Calculations on GaSe [P63/mmc] (on the lattice of GaS) with r2SCAN+D3(BJ) yield a mean NN distance of 2.394 Å and an avg. NN distance at the Se site (3 neighbors) of 2.397 Å.

With MACE-MPA-0 (machine-learned potential), we obtain for MgB$_{2}$SiN$_{4}$ [I-42m] a C$_{44}$ of 159.8 GPa, a Poisson's ratio (Hill) of 0.255, a longitudinal sound velocity v$_{l}$ (polycrystalline) of 11.11 km/s, an isotropic aggregate V$_{S}$ of 6.372 km/s and a θ$_{D}$ from the mean sound velocity of 1043 K.

Calculations on Fe$_{8}$B$_{3}$C [P422] with SevenNet-l3i5 (machine-learned potential) yield a G$_{VRH}$ of 101.5 GPa, a Young's modulus (Voigt–Reuss–Hill average) of 267.9 GPa, a C$_{11}$ of 413.9 GPa, a C$_{12}$ of 200.4 GPa, a C$_{13}$ of 170.9 GPa and a C$_{33}$ of 341.1 GPa.

Calculations on SnGeSi$_{4}$ [P3m1] (uniaxial strain ∥ [0001]: +1.6%, transverse dimensions constant) with PET-MAD-S 1.6 (machine-learned potential) yield a wavenumber of the lowest-lying optical phonon at the Brillouin zone centre (negative if imaginary) of 39.13 cm^-1.

Calculations on SnMg [Pm-3m] with r2SCAN meta-GGA (remark: doubtful) yield an average Fermi velocity of 13.94 10⁵ m/s.

With HSE06 hybrid DFT, we obtain for SnCa$_{2}$O$_{4}$ [Imma] a theoretical minimum direct band gap of 4.214 eV. Measurements on SnCa2O4 (Pbam) find a band gap of 5.05 eV.

With r2SCAN+rVV10, we obtain for PtCoCaO$_{6}$ [P312] a heat of formation of -1.33 eV per atom.

With BLYP, we obtain for TiKF$_{2}$BrCl [I4/mmm] a net magnetic moment μ of 0.17 μ_B/atom.

Calculations on A15 AuTa$_{3}$ [Pm-3n] with r2SCAN-L yield a volume per atom of 17.9 A^3/atom. When it is measured, the volume is 17.78 Å³/atom (diffraction).

Calculations on HfCdGa2 [C2/m] with HSE06 hybrid DFT yield an electronic DOS in a window of about ±0.4 eV centered on the Fermi energy of 0.267 states/eV per atom.

With r2SCAN meta-GGA, we obtain for NaMgSb [F-43m] a directionally averaged hole effective mass (harmonic mean) of 0.288 m0.

Calculations on Sc3Ti3Ru2Al4 [I4/mmm] with HISS yield a theoretical band gap of 0.00 eV.

Calculations on CsF$_{3}$ [R-3m] with r2SCAN meta-GGA yield a heat of formation of -1.61 eV per atom.

With DFT (PBEsol), we obtain for In$_{2}$PtRhTi$_{2}$ [P-6m2] a volume per atom of 16.6 A^3/atom.

With HSE06 hybrid DFT, we obtain for zinc blende Si$_{0.5}$Ge$_{0.5}$ [F-43m] a theoretical band gap of 1.17 eV. In experiments on Si0.5Ge0.5 (alloy, amorphous), the optical gap is 1.45 eV (film, hydrogenated a-Si,Ge:H, about 50 at.% Ge, glow discharge, Tauc plot).

Calculations on ordered Cs$_{0.5}$Na$_{0.5}$MgSb$_{0.5}$As$_{0.5}$ [Imm2] with r2SCAN meta-GGA yield an average distance d$_{avg}$ from As to the 4 nearest atoms of 2.699 Å.